DFT results

LaY5Nb2O14 in C2/m by DFT (PBE) -> directionally averaged hole effective mass (harmonic mean) 1.986 m_0
tetragonal CaBe2Ge2 (calcium beryllium germanide) in No. 129, neutral beryllium-on-germanium antisite defect (4-fold site), 30-atom cell, from the pure elements by DFT (PBE) -> formation enthalpy 0.64 eV
trigonal AgGaO2 (silver gallium oxide) in No. 156, (11-20)-oriented surface, 9.4 Å film by SevenNet-0 (machine-learned potential) -> γ_surf 0.02 J m⁻²
LiBiSeTe in Pmn21, (100) surface, 8.9 Å film by HSE06@PBE -> ionization energy 5.42 eV
Zr2N2O in Pnma, (001) surface, 12.6 Å film by DFT (PBEsol) -> γ_surf 2.15 J m⁻²
In3Ga2P3As2 in Cm, neutral Ga vacancy (next to 3 As and 1 P), 30-atom cell by r2SCAN meta-GGA -> average displacement of first-nearest-neighbor atoms away from the defect site -0.103 Å, maximum atomic displacement in the host lattice 0.148 Å
hexagonal CdS (cadmium sulfide) in No. 194, (11-20)-oriented surface, 11.5 Å film by HSEsol -> E_vac − E_CBM 4.57 eV [experimental value: CdS (P63mc): electron affinity = 4.5 eV]
orthorhombic Cs4AgAu3O4 (cesium silver gold oxide) in No. 42, cobalt substituting for gold (site 1 of 2), 1 in 9 by r2SCAN meta-GGA -> a 6.204 Å, b-axis length 14.62 Å, unit cell dimension c 14.22 Å, average distance from the dopant site to its 2 nearest neighbors 1.775 Å, volume change per atom -0.609 %
Al, thin (10-10)-oriented layer, about 7 Å thick, with Ni for the outermost Al by DFT (PBE) -> work function φ 4.52 eV
tetragonal SrPd2Ge2 (strontium palladium germanide) in No. 139 by optB88-vdW -> density of states within about 0.2 eV of the Fermi energy 0.552 states/eV per atom
orthorhombic NiSi (nickel silicide) in No. 59, (110)-oriented surface, 4.4 Å film by DFT-LDA (remark: doubtful) -> density of states within about 0.2 eV of the Fermi energy 0.352 states/eV per atom
orthorhombic Pb2SnSeTe2 in No. 44 by r2SCAN meta-GGA -> a 4.490 Å, b-axis length 6.369 Å, unit cell dimension c 13.62 Å, density 7.398 g/cm3, mean nearest-neighbour distance 3.081 Å, closest atom–atom distance 3.009 Å
CdAg5In2 in I4/mmm by vdW-DF-C09 (remark: doubtful: it includes the strain energy of another functional's geometry) -> formation energy from the elements -0.04 eV per atom
monoclinic NiNbO4 (nickel niobium oxide) in No. 13, (001)-oriented surface, 5.0 Å film by DFT (PBEsol) -> γ_surf 1.03 J m⁻²
Sn2GeSb6Te12, sheet by DFT (PBEsol) (remark: doubtful: it includes the strain energy of another functional's geometry) -> enthalpy of mixing from the two-dimensional end members GeSb2Te4 and SnSb2Te4 of the same structure type 3.095 meV per atom
Cr2GaC MAX phase, (10-10)-oriented surface, 7.4 Å film by r2SCAN meta-GGA -> density of states within about 0.2 eV of the Fermi energy 0.587 states/eV per atom, DOS spin polarization near EF 11.83 %, max. atomic spin moment ms 2.281 μ_B
CdHgSeTe in R3m, Sb substituting for Se, 1 in 7 by DFT (PBEsol) -> substitution energy 1.24 eV
1T-SnSe2 in No. 164 by LDA (VWN) -> calculated energy band gap 0.20 eV [experimental value: band gap = 1.31 eV (indirect absorption edge at 5-300 K)]
GeBiInTe4, isolated sheet, under +1% of biaxial strain in its plane by DFT (PBE) (remark: doubtful) -> ionization energy 5.02 eV
chalcostibite CuSbS2, (100)-oriented surface, 9.0 Å film by DFT (PBEsol) -> γ_surf 0.45 J m⁻²
monoclinic Sc2GaAl3N6 (scandium gallium aluminum nitride) in No. 12 by DFT (PBE) -> bulk elastic modulus 220 GPa
AlTaO4 in C2/m, (001) surface, 6.2 Å film by DFT (PBE) -> E_vac − E_CBM 2.38 eV
TiMoS3Te in P3m1, neutral Te-on-Mo antisite, 24-atom cell, from the pure elements by r2SCAN meta-GGA (remark: doubtful: it includes the strain energy of another functional's geometry) -> formation enthalpy 5.22 eV
cubic NiSi2 (nickel silicide) in No. 225, (110)-oriented surface, 7.6 Å film by r2SCAN meta-GGA -> density of states within about 0.2 eV of the Fermi energy 0.229 states/eV per atom
In3GaTeSe3 in P3m1, Ge substituting for In (next to 1 In and 3 Te), 1 in 12 by PBE+D3(BJ) (remark: doubtful) -> unit cell dimension c 16.61 Å
tetragonal PtPd2NiSi2 (platinum palladium nickel silicide) in No. 115, silver substituting for platinum, 1 in 4 by BLYP (remark: doubtful: it includes the strain energy of another functional's geometry) -> substitution energy 1.69 eV
WMoSSe3 in P3m1, In substituting for Mo, 1 in 4 by PBE+D3(BJ) (remark: doubtful) -> calculated width of the largest electronic gap close to EF 0.411 eV
rhombohedral ordered Mg0.2Hg0.2Zn0.6S in No. 160, (11-20)-oriented surface, 3.9 Å film by PBE+D3 -> ionization energy 6.00 eV
CrB-type BaPb in No. 63, (001)-oriented surface, 7.2 Å film by DFT (PBEsol) -> work function φ 2.77 eV
rhombohedral ReAg2Cl6 (rhenium silver chloride) in No. 148 by rVV10 (remark: not the ground state) -> a 6.563 Å, unit cell dimension c 16.89 Å [experimental value: a = 6.573, c = 16.731 Å (293 K, diffraction)]
MoC in F-43m, (110) surface, 11.5 Å film by DFT (PBE) -> density of states within about 0.2 eV of the Fermi energy 0.538 states/eV per atom
ZrGeO4 in I41/a by PBE+rVV10L (remark: doubtful: it includes the strain energy of another functional's geometry) -> formation energy from the elements -2.61 eV per atom